Computed values

| Crystal | Symmetry | Case | Theory | Remark | Result | measured |
|---|---|---|---|---|---|---|
| Pt3SO5 | R3 | - | HSE06+D3(BJ) | - | effective mass of electrons 0.94 m₀ | - |
| In2Al3GaAs4P2 | Cm | at 2 GPa | LDA | - | V/N 22.6 A^3/atom | - |
| CoCu2In2 | P3m1 | at 16 GPa | mBEEF | - | density of states within about 0.2 eV of the Fermi energy 0.375 states/eV per atom; DOS spin polarization near EF -29.30 %; maximum local spin moment 1.348 Bohr magnetons | - |
| Ti3Mo3AgAl | R3 | - | HSE06 | - | V/N 15.8 A^3/atom | - |
| VFeB2 | Amm2 | at 10 GPa | PBEsol+SOC | - | computed bandgap energy 0.00 eV | - |
| CoNi2Si6 | P-3m1 | - | PBEsol | - | computed bandgap energy 0.00 eV | - |
| ordered KSbS0.5Se1.5 | P1 | - | PET-OMAD-S (machine-learned potential) | - | E_form -0.69 eV atom⁻¹ | - |
| Ti2PdN | R3m | - | BLYP | - | E_form -1.11 eV atom⁻¹ | - |
| KZrSbO5 | C2/c | - | DD-RSH-CAM | - | computed direct band gap 5.497 eV | - |
| ordered Cd0.6Zn0.4Se0.4S0.4Te0.2 | Imm2 | - | SevenNet-l3i5 (machine-learned potential) | - | V/N 26.8 A^3/atom | - |
| MgZr4Ag | P4/mmm | - | r2SCAN | - | electron-phonon resistivity at 300 K 53.7 micro-ohm cm | - |
| CIN | R3m | at 2 GPa | HSE06+D3 | - | V/N 22.8 A^3/atom | - |
| beryllium telluride | P42/mnm | - | r2SCAN | - | V/N 23.8 A^3/atom | - |
| Ca2Ta2O7 | C2/m | - | GW (G₀W₀@HSE06) | - | computed direct band gap 7.287 eV | - |
| SrAg2GaSn | I4mm | - | PBEsol | - | K0 62 GPa | - |
| PtPdTe3S | P3m1 | - | HSE06+D3(BJ) | without LO-TO splitting | highest phonon wavenumber at q = 0 (without LO–TO splitting) 275 cm-1 | - |
| cubic tantalum(IV) carbide | - | +4.5% uniaxial strain along [110], other dimensions held | r2SCAN | - | density of states within about 0.2 eV of the Fermi energy 0.316 states/eV per atom; ⟨vF⟩ 9.517 10⁵ m/s; direction-averaged Drude plasma frequency 8.161 eV; (ρλ)_avg over directions 7.231 10⁻¹⁶ Ω m²; strain energy per atom 38.48 meV atom⁻¹; uniaxial stress (+ tensile, − compressive) 23.86 GPa | unstrained TaC (Fm-3m): plasma energy 7.9 eV (fit to optical phase data) |
| L10 CrPt | P4/mmm | - | MS-PBEl | - | density of states within about 0.4 eV of the Fermi energy 0.841 states/eV per atom; maximum local spin moment 2.425 Bohr magnetons | CrPt (CuAu (L1_0) type, P4/mmm): ordered moment 2.24 μB (for Cr, 298 K, neutron diffraction) |
| ordered In0.5Ga0.5Se | Pmn21 | - | r2SCAN | doubtful: it relaxed to a cell whose proportions differ from the given one's by over 8% | V/N 26.0 A^3/atom | - |
| Hf2SnPtTe8 | P3m1 | - | r²SCAN+rVV10 | - | E_form -0.63 eV atom⁻¹ | - |
| ordered In0.75Al0.25P0.75As0.25 | Amm2 | -2.4% biaxial strain in the (010) plane | CHGNet 0.3.0 (machine-learned potential) | - | V/N 25.1 A^3/atom | - |
| Ta2V2WMn | P4mm | - | r²SCAN+rVV10 | - | density of states within about 0.2 eV of the Fermi energy 0.750 states/eV per atom | - |
| ordered Mg0.6Zn0.4S0.4Se0.2Te0.4 | Cm | - | v2-sregTM | - | computed bandgap energy 1.69 eV | - |
| CrPt5 | P4/mmm | - | HSE06 | - | computed bandgap energy 0.00 eV | - |
| ordered Si0.5Ge0.5O2 | P21212 | - | PET-OMat-S (machine-learned potential) | - | V/N 8.7 A^3/atom | - |
| CGe7 | P3m1 | - | PBEsol | - | minimum optical phonon frequency ω_min at the Γ point (imaginary modes negative) 49.88 cm-1 | - |
| SrMgAuSi2 | F222 | - | AM05 | - | computed bandgap energy 0.00 eV | - |
| CoMgSb | F-43m | - | HSE06 | - | minimum optical phonon frequency ω_min at the Γ point (imaginary modes negative) 193.8 cm-1 | - |
| ordered In0.75Al0.25Sb0.25As0.75 | Cm | - | r2SCAN | - | average of the 4 shortest interatomic distances from the Sb site 2.758 Å | - |
| alpha-silver gallate | R-3m | +4.5% shear strain between [11-20] and [0001] | PET-OMAD-S+D3(BJ) (machine-learned potential) | without LO-TO splitting | highest phonon wavenumber at q = 0 (without LO–TO splitting) 657 cm-1 | unstrained AgGaO2 (3-layer polytype, R-3m): highest zone-centre phonon 674 cm⁻¹ (powder, Raman) |
| Ti2Mo2N3 | I4/mmm | - | r2SCAN | - | V/N 10.7 A^3/atom | - |
| ordered InP0.4As0.2Sb0.4 | R3m | - | r²SCAN+SOC | - | computed bandgap energy 0.00 eV | - |